Computed values

| compound | space group | measured | theory | result |
|---|---|---|---|---|
| KAuS5 | Ibam | volume = 24.59 Å³/atom (diffraction) | DFT-r2SCAN | atomic volume 25.6 Å3/atom |
| monoclinic Y₄PtSe₂S | #10 | - | DFT-r2SCAN | Im ε_inter at ħω = 3 eV 4.5; Im ε_inter at ħω = 5 eV 7.0 |
| alpha-gadolinium(III) sulfide | - | - | DFT-r2SCAN | compression modulus 82 GPa |
| orthorhombic Pd₂PtSn₂ | #36 | - | DFT-r2SCAN | worst-axis ρ_0λ 24.9 ×10⁻¹⁶ Ω m² |